{"compound": "HgMg2Se2Te", "space_group": "Cm", "method": "optPBE-vdW", "effective mass of electrons [m0]": 0.13}
{"compound": "CoPd5Pt2", "space_group": "I4/mmm", "system": "spins ferromagnetic", "method": "PBEsol+SOC", "net spin moment [Bohr magnetons per atom]": 0.48}
{"compound": "O5PV", "space_group": "P4/nmm", "system": "started as P4/nmm", "method": "hybrid DFT (HSE06)", "remark": "doubtful: it relaxed to a cell whose proportions differ from the given one's by over 8%", "mean atomic volume [Å³ per atom]": 12.6, "experimental value": "O5PV (Pnma): volume 11.87 Å³/atom (diffraction)"}
{"compound": "Cu2InLuTe4", "space_group": "P2/m", "method": "PET-OMat-S (machine-learned potential)", "isotropic shear modulus μ (Hill approximation) [GPa]": 17.34, "Young's modulus E in the Hill approximation [GPa]": 45.50, "VRH Poisson's ratio": 0.312, "longitudinal sound velocity v_l (polycrystalline) [km s⁻¹]": 3.029, "transverse elastic wave velocity in the polycrystal [km s⁻¹]": 1.585, "Θ_D (elastic) [K]": 174.1}
{"compound": "C14H4S12", "space_group": "P-1", "method": "r²SCAN+D3(BJ)-ATM", "calculated lowest direct band-gap energy E_dir [eV]": 1.226}
{"compound": "Cu4Ca2SiGeS8", "space_group": "Amm2", "method": "DFT (LDA)", "direction-averaged hole mass m_h (harmonic mean) [m0]": 0.744}
{"compound": "Ba3O8P2", "space_group": "R-3m", "method": "MACE-MPA-0 (machine-learned potential)", "mean atomic volume [Å³ per atom]": 15.2, "experimental value": "volume 14.54 Å³/atom (diffraction)"}
{"compound": "AgGaMg2O3Se", "space_group": "Cm", "method": "SevenNet-0 (machine-learned potential)", "wavenumber of the lowest-lying optical phonon at the Brillouin zone centre (negative if imaginary) [cm^-1]": 66.08}
{"compound": "BiNi6Ti", "space_group": "P4/mmm", "method": "DFT (PBEsol)", "formation energy per atom [eV/atom]": -0.19}
{"compound": "Al4BP5", "space_group": "I-4m2", "method": "GFN1-xTB (tight binding)", "K_0 [GPa]": 82}
{"compound": "rocksalt SeY", "method": "rSCAN", "average DOS within approximately ±0.2 eV of the Fermi level [states/eV per atom]": 0.490, "⟨v_F⟩ [10⁵ m/s]": 8.581}
{"compound": "NaPo2Y", "space_group": "R-3m", "method": "PET-MAD-S 1.6 (machine-learned potential)", "mean atomic volume [Å³ per atom]": 33.5}
{"compound": "Ba3SSe2", "space_group": "P-3m1", "system": "-1% biaxial strain in the (11-20) plane", "method": "DFT (PBEsol)", "mean atomic volume [Å³ per atom]": 33.7}
{"compound": "AsBaRb", "space_group": "P-62m", "method": "DFT (PBEsol)", "isotropic shear modulus μ (Hill approximation) [GPa]": 7.81, "Young's modulus E in the Hill approximation [GPa]": 21.21, "elastic stiffness constant C11 [GPa]": 34.90, "elastic stiffness constant C12 [GPa]": 26.17, "elastic stiffness constant C13 [GPa]": 14.13}
{"compound": "ReRu3", "space_group": "P63/mmc", "method": "MS1", "remark": "doubtful", "average DOS within approximately ±0.2 eV of the Fermi level [states/eV per atom]": 0.600}
{"compound": "In4S4Si", "space_group": "Cc", "system": "-2% uniaxial strain along [010]", "method": "GW (G₀W₀@PBEsol)", "calculated VBM–CBM gap [eV]": 0.86}